DFT (r2SCAN) gives Y2O2Te in I4/mmm (+1% biaxial strain in the (110) plane) a lowest zone-center optical phonon frequency (negative if imaginary) of 56.31 cm⁻¹, a relative permittivity ε$_r$ (electronic contribution, averaged over directions) of 6.278 and a n$_{avg}$ (long-wavelength limit, mean over directions) of 2.506.

DFT (r2SCAN) predicts that SnCu$_3$CdMg in P6$_3$mc has a mean atomic volume of 16.2 Å³ per atom.

vdW-DF-C09 predicts that VSeS in Pm (no spin) has a DOS near E$_F$ (about ±0.4 eV) of 0.698 states/eV per atom.

DFT (PBE) predicts that Ta4Fe2B in Fd-3m has a largest local magnetic moment (spin contribution) of 1.310 Bohr magnetons.

sX-LDA predicts that Sn$_3$Cu$_2$Au in P6$_3$/mmc has a DOS near E$_F$ (about ±0.4 eV) of 0.284 states/eV per atom.

hybrid DFT (HSE06) gives SnMg$_5$S$_5$Se in Pm a theoretical lowest direct bandgap of 2.756 eV.

hybrid DFT (HSE06) gives ordered W$_{0.5}$Mo$_{0.5}$Se$_{0.75}$Te$_{1.25}$ in Cm (at 2 GPa) a theoretical lowest direct bandgap of 1.376 eV.

Experiment gives BaCrO4 (Pnma) a refractive index of 1.96 (hashemite, at 589 nm, orthorhombic). SG4 predicts that barium chromate(VI) in Pnma has an E$_{onset}$ (α = 10 μm⁻¹) of 2.864 eV, a reflectance (589 nm) of 18.17 %, a refractive index n (λ = 589 nm) of 2.486, an extinction coefficient at 589 nm of 0.000, a refractive index n (λ = 193 nm) of 2.015 and an extinction coefficient at 193 nm of 1.600.

GW (G0W0@HSE06) gives Cs2La2TeSe3 in P3m1 (+3% biaxial strain in the (11-20) plane, other dimensions held) a theoretical lowest direct bandgap of 3.404 eV.

PBEsol+DMFT gives NbHf$_3$Se$_7$Te in P3m1 a largest persistent d-electron local moment in the paramagnet of 0.270 Bohr magnetons, a highest instantaneous on-site magnetic moment of the d electrons of 1.759 Bohr magnetons and a m*/m$_{band}$ of 1.170.

rVV10 predicts that Pd$_3$Sb$_2$S$_8$ in P$\bar{3}$m1 has a theoretical lowest direct bandgap of 0.693 eV.

DFT (r2SCAN) gives Ag$_2$Ge$_4$O$_9$ in Pca2$_1$ (remark: doubtful) a hole effective mass (harmonic mean over directions) of 6.664 mₑ.

DFT (PBEsol) predicts that Zn$_3$Hg$_2$MgTe$_6$ in P3m1 (-2.4% biaxial strain in the (10-10) plane) has an average electron effective mass of 0.05 mₑ.

As measured, LaAl2 (Fd-3m) has a formation enthalpy of -36 kcal/mol, or -0.52 eV/atom (298 K). hybrid DFT (HSE06) gives cubic Laves phase lanthanum dialuminide in Fd$\bar{3}$m an E$_f$ of -0.57 eV per atom.

DFT (r2SCAN) predicts that Sr$_3$Pb$_3$N$_2$Bi$_2$ in P$\bar{3}$m1 (at 4 GPa) has a dilatation ΔV/V of -8.729 %.

r2SCAN+D3(BJ) predicts that Bi4O3Te3 in R3m has a hole effective mass (harmonic mean over directions) of 0.253 mₑ.

N12-SX predicts that La2PBr2 in P-3m1 has a theoretical E$_{gap}$ of 0.00 eV.

In experiments on unstrained CuBS2 (I-42d), the band gap is 3.61 eV (powder, UV-Vis diffuse reflectance). DD-RSH-CAM gives CuBS$_2$ in P2$_1$ (+1.5% uniaxial strain along [001]) a theoretical lowest direct bandgap of 2.645 eV.

Experimentally, SnNi2Lu (Fm-3m) has a volume of 15.97 Å³/atom (diffraction). DFT (r2SCAN) gives Heusler SnNi$_2$Lu a mean atomic volume of 15.9 Å³ per atom.

hybrid DFT (HSE06) gives BiInNa$_2$I$_6$ in R3 (+1% biaxial strain in the (0001) plane) (remark: doubtful: the k-points may have missed a band edge, or a crossing of bands) an average electron effective mass of 0.82 mₑ.

DFT (PBEsol) gives Ga$_5$NAs$_3$Sb in R3m a theoretical E$_{gap}$ of 0.00 eV.

PBEsol+D3(BJ) predicts that ZnInGaSe3Te in P1 (-1.2% uniaxial strain along [100]) has an average electron effective mass of 0.13 mₑ.

MACE-MPA-0 (machine-learned potential) predicts that ordered Ta$_{0.5}$Nb$_{0.5}$N in Cm has a mean atomic volume of 12.7 Å³ per atom.

DFT (PBEsol) gives ordered Mg$_{0.5}$Zn$_{1.5}$CuO$_3$ in P31m a mean atomic volume of 11.6 Å³ per atom.

PET-MAD-S 1.6+D3(BJ) (machine-learned potential) gives AlTeF in P-1 a lowest zone-center optical phonon frequency (negative if imaginary) of 80.48 cm⁻¹.

vdW-DF3-opt1 gives Au3Cu in Pm-3m (+2% biaxial strain in the (110) plane) (remark: doubtful) a DOS near E$_F$ (about ±0.2 eV) of 0.330 states/eV per atom and a mean Fermi velocity ⟨v$_F$⟩ of 8.610 10⁵ m/s.

EV93 gives ordered NaInAs$_{0.75}$P$_{0.25}$ in P1 a theoretical E$_{gap}$ of 0.66 eV.

PET-MAD-S 1.6 (machine-learned potential) gives ZnPt$_2$Ge$_2$ in P$\bar{3}$m1 (at 8 GPa) a C$_{11}$ of 182.6 GPa, a C$_{12}$ of 166.1 GPa, a C$_{13}$ of 123.2 GPa, a C$_{33}$ of 176.8 GPa and a C$_{44}$ of 44.07 GPa.

When Al (Fm-3m) is measured, the volume is 16.41 Å³/atom (diffraction). WC gives hcp Al in P63/mmc a mean atomic volume of 16.5 Å³ per atom.

OFR2 gives YCoOsGe2 in I-4m2 a mean atomic volume of 16.5 Å³ per atom.

DFT (r2SCAN) gives Hf$_4$C$_2$AsSe in P$\bar{6}$m2 (-1.5% biaxial strain in the (0001) plane) an a-axis length of 3.376 angstrom, a c-axis lattice parameter of 12.52 angstrom, a mass density of 11.99 g/cc, a ⟨d$_{NN}$⟩ of 2.402 angstrom, a minimum first-shell distance around Se of 2.750 angstrom and a longest Se–X distance (X = first-shell neighbor) of 2.750 angstrom.

PET-OMat-S (machine-learned potential) predicts that Al$_3$Zn$_6$Ba$_3$SiGe$_2$ in C2 has a Hill shear modulus of 33.70 GPa, a Hill-averaged Young's modulus of 82.33 GPa, a ν (Hill average) of 0.222, an isotropic aggregate V$_P$ of 4.224 km/s, an aggregate shear-wave velocity V$_S$ of 2.526 km/s and a θ$_D$ from elastic constants of 296.2 K.